When Ta$_{4}$As$_{2}$Te$_{3}$ (space group R3m) is calculated with r2SCAN+rVV10, the cell volume per atom is 21.2 Å³ per atom.

We ran r2SCAN+rVV10 on SrCsTeCl (space group P4/mmm) and found that its cell volume per atom is 38.9 Å³ per atom.

We ran PBE on IrOsTa$_{2}$ (space group I4/mmm) and found that its cell volume per atom is 16.2 Å³ per atom.

We ran r2SCAN+U on UMnHg$_{2}$O$_{6}$ (space group P2$_{1}$/c) and found that its cell volume per atom is 13.3 Å³ per atom.

We ran HSE06 on Cd$_{2}$RaAs$_{2}$ (space group I4/mmm) and found that its cell volume per atom is 27.5 Å³ per atom.

Experiment gives V2B3 (Cmcm) a volume of 8.41 Å³/atom (diffraction). We ran PBE on V$_{2}$B$_{3}$ (space group Cmcm) and found that its cell volume per atom is 8.3 Å³ per atom.

We ran r2SCAN+rVV10 on FeCs$_{4}$Se$_{2}$I$_{2}$ (space group Immm) and found that its cell volume per atom is 42.0 Å³ per atom.

In the lab, MgNaAs (P4/nmm) shows a volume of 23.18 Å³/atom (diffraction). When MgNaAs (space group P4/nmm) is calculated with HSEsol, the cell volume per atom is 22.6 Å³ per atom.